Calculated properties

We ran hybrid DFT (HSE06) on a 2D form of VReS4 and found that its calculated band gap is 1.70 eV.
We ran GW (G0W0@PBE) on GaAlBN3 (No. 156) and found that its calculated band gap is 4.02 eV.
Experiment gives ReSSe (alloy, P-1) at ambient pressure an optical gap of 1.39 eV (exciton peak in optical absorption). We ran r²SCAN+D3(BJ) on ReSSe (No. 186) (under an applied pressure of 1 GPa) and found that its calculated band gap is 0.00 eV.
We ran DFT-PBEsol on Fe3Co (No. 65) (under uniaxial strain of -0.8% in the [100] direction) and found that its calculated band gap is 0.00 eV.
When InGaAlSb3 (P3m1) is calculated with MS2 (remark: doubtful: the gap is so narrow that the bands may be crossed or inverted), the calculated band gap is 0.10 eV.
When LuScAl2O6 (No. 14) is calculated with DFT-PBEsol, the calculated band gap is 3.08 eV.
When LiPbN (No. 131) (under an applied pressure of 1.5 GPa) is calculated with r²SCAN+rVV10, the calculated band gap is 0.00 eV.
Experimentally, ZnO (P63mc) has a band gap of 3.3 eV (hexagonal). When ZnO is calculated with GW (G0W0@PBE), the calculated band gap is 1.74 eV.